Hf2V2WMo in C2/m | r²SCAN | volume: 17.0 Å³ per atom
orthorhombic BaB3C5 in #38 | PBEsol | volume: 13.8 Å³ per atom
rhombohedral Al8Ni3RbO17 in #160 | PBE+U | volume: 11.3 Å³ per atom
monoclinic Co3Ru in #12 | PBE | volume: 11.6 Å³ per atom
rock-salt CsCl in Fm-3m | PBE+SOC | volume: 44.0 Å³ per atom [measured: volume 43.24 Å³/atom (diffraction)]
Sn3SiC4 in P-43m | PET-OMat-S (machine-learned potential) | volume: 14.7 Å³ per atom
trigonal Sn2CGe in #156 | MACE-MPA-0 (machine-learned potential) | volume: 22.2 Å³ per atom
Y2O2Te in I4/mmm | r²SCAN | volume: 19.2 Å³ per atom
Ti2PtZn in P4/mmm | MACE-MPA-0 (machine-learned potential) | volume: 15.7 Å³ per atom
monoclinic Mo3NbN4 in #10, -1.5% uniaxial strain along [001] | r²SCAN | volume: 10.1 Å³ per atom
rhombohedral ordered Cd0.6Zn0.4S in #160, -1% uniaxial strain along [11-20] | PBE | volume: 23.6 Å³ per atom
trigonal TiGeSi2O8 in #156, at 5 GPa | LDA | volume: 18.6 Å³ per atom
spinel Co2CuS4 | LDA | volume: 14.1 Å³ per atom [measured: volume 15.14 Å³/atom (diffraction)]
Mo3WS8 in Imm2, +0.75% uniaxial strain along [001] | MACE-MPA-0+D3(BJ) (machine-learned potential) | volume: 17.9 Å³ per atom
GeSiO4 in P-3m1 | rigid-ion Morse (force field) | volume: 18.9 Å³ per atom
Ta2NbWS8 in P-1 | PBE (remark: doubtful: it relaxed to a cell whose proportions differ from the given one's by over 8%) | volume: 19.3 Å³ per atom
tetragonal NbTiO4 in #115, at 7.5 GPa | PBE | volume: 10.1 Å³ per atom
tetragonal Ti2La2O5Se in #123 | MACE-MPA-0 (machine-learned potential) | volume: 14.7 Å³ per atom
TiAl2 in Cmmm, +1% uniaxial strain along [010] | PBE | volume: 16.1 Å³ per atom [measured: unstrained TiAl2 (Cmmm): volume 16.09 Å³/atom (diffraction)]
tetragonal Pb4HgRh in #97 | PET-OMAD-S (machine-learned potential) | volume: 24.5 Å³ per atom
SrRuO3 in C2/m, +1% biaxial strain in the (100) plane | PBE | volume: 13.2 Å³ per atom [measured: unstrained SrRuO3 (Pnma): volume 12.08 Å³/atom (diffraction)]
CsMgF3 in Pm-3m, +3% uniaxial strain along [111] | PBE | volume: 15.8 Å³ per atom
Al6PAs5 in P3m1 | LDA | volume: 22.1 Å³ per atom
orthorhombic Ta2O5 in #65, +1% biaxial strain in the (001) plane | PBEsol | volume: 14.1 Å³ per atom [measured: unstrained Ta2O5 (Pmmm): volume 12.73 Å³/atom (diffraction)]
Li13Ge5 in P-3m1 | r²SCAN | volume: 14.9 Å³ per atom
monoclinic MoNbTa2C4 in #12, -0.75% biaxial strain in the (100) plane | PBEsol | volume: 10.7 Å³ per atom
monoclinic Nb3Ta3C2N4 in #6 | PET-OMat-S (machine-learned potential) | volume: 11.9 Å³ per atom
trigonal GaIn2S4 in #156 | PBE+D3(BJ) | volume: 23.9 Å³ per atom
rhombohedral YLa in #166, at 4 GPa | PBE | volume: 31.0 Å³ per atom
tetragonal ordered Sc0.6Al0.4N in #139 | PBEsol | volume: 10.2 Å³ per atom
tetragonal W2Ta in #139 | EAM (force field) | volume: 16.4 Å³ per atom
trigonal Ge2SbGaTe5 in #156, P3m1 order with 30% unlike pairs | rVV10 | volume: 30.4 Å³ per atom